scandium orthophosphate [I-4], (001) plane strained biaxially by +2.4%
functional: HSEsol
calculated energy gap: 6.66 eV
experiment: unstrained ScPO4 (I41/amd): optical gap 7.0 eV (single crystal, excitonic)

ordered CdS0.4Se0.4Te0.2 [R3m]
functional: DFT-PBEsol
calculated energy gap: 0.00 eV

Cs2NaBr3 [P-3m1]
functional: HSE06@PBE
calculated energy gap: 5.21 eV

Au2In3Sb [R3m], (0001) plane strained biaxially by +2%
functional: DFT (LDA)
calculated energy gap: 0.00 eV

YScGa4N6 [Cm], +1.6% biaxial strain in the (100) plane
functional: B3LYP
calculated energy gap: 4.17 eV

γ-TiCu [P4/nmm]
functional: PW91
calculated energy gap: 0.00 eV

CoFe [Cmmm], (001) plane strained biaxially by -3%
functional: DFT-r2SCAN
calculated energy gap: 0.00 eV
experiment: unstrained CoFe (phase not stated): band gap 0 eV (metallic, no gap)

rock-salt lithium bromide [Fm-3m], at 3 gigapascals
functional: HSE06@PBE
calculated energy gap: 6.61 eV
experiment: LiBr (NaCl structure, Fm-3m) at ambient pressure: band gap 7.95 eV

AlB5N6 [Cm], (100) plane strained biaxially by -3.6%
functional: GLLB-SC
calculated energy gap: 6.51 eV

KAlSiO4 [P31c]
functional: PBE0@PBE
calculated energy gap: 7.13 eV

ordered InSe0.5S0.5, free-standing 2D crystal, +2.4% in-plane biaxial strain
functional: WC
calculated energy gap: 1.33 eV

WSeTe [P-6m2]
functional: r²SCAN+rVV10
calculated energy gap: 0.67 eV

TiSi2N4 [I-42d]
functional: DFT-PBEsol
calculated energy gap: 2.01 eV

Cd2Ti2P3Cl3 [C2/m]
functional: DFT-HSE06
calculated energy gap: 0.88 eV

GeSi3C4 [P3m1]
functional: DFT-PBEsol
calculated energy gap: 1.86 eV

delafossite AgRhO2 [R-3m]
functional: HSE06@PBE
calculated energy gap: 1.90 eV
experiment: band gap 1.7 eV (powder, diffuse reflectance)

PbZn2N2 [P-3m1]
functional: DFT-r2SCAN
calculated energy gap: 0.00 eV

wurtzite-derived zinc silicon nitride, uniaxial [010] strain of -3%
functional: HSE06@PBE
calculated energy gap: 5.03 eV

rock-salt rubidium chloride [Fm-3m]
functional: HSE06@PBE
calculated energy gap: 6.33 eV
experiment: band gap 8.3 eV

LuCrO3 [Pnma], +3% biaxial strain in the (001) plane
functional: DFT-HSE06
remark: not the ground state
calculated energy gap: 4.03 eV

SrPbRu2O6 [Fm-3m], same cell size and shape as SrCaRu2O6
functional: DFT-PBE
calculated energy gap: 0.00 eV

ordered GeS1.75Se0.25 [R3m]
functional: B3LYP
calculated energy gap: 1.22 eV

BiSbTe3, sheet, +1.6% biaxial strain in its plane
functional: PBE0@PBE
calculated energy gap: 1.60 eV

niobium mononitride [P6_3mc]
functional: revTPSS
calculated energy gap: 0.00 eV
experiment: NbN (δ, cubic, Fm-3m): band gap 0 eV (a metal, no gap)

CaInAlO4 [R3m]
functional: DFT-PBEsol
calculated energy gap: 2.13 eV

cubic perovskite lanthanum cobalt oxide, at 6 gigapascals
functional: DFT-PBEsol
calculated energy gap: 0.00 eV
experiment: LaCoO3 (R-3c) at ambient pressure: band gap 0.3 eV

InGa5As3Sb3 [Cm]
functional: PBEsol+D3
calculated energy gap: 0.00 eV

GeSiN2O [P2_1], biaxially strained by +1.5% in the (010) plane, cell otherwise fixed
functional: PBE+D3
calculated energy gap: 3.61 eV

ordered AlP0.5Sb0.5 [R3m], (0001) plane strained biaxially by -0.5%
functional: DFT-HSE06
calculated energy gap: 1.10 eV

PbCd4SeTe4 [R3m]
functional: DFT-HSE06
calculated energy gap: 1.41 eV

CsCu2Br3 [Cmcm]
functional: revPBE
calculated energy gap: 1.72 eV
experiment: optical gap 3.89 eV (powder, photoluminescence excitation peak at room temperature)

ordered Ta0.25Nb0.75P [Pmm2]
functional: PBE0
calculated energy gap: 0.00 eV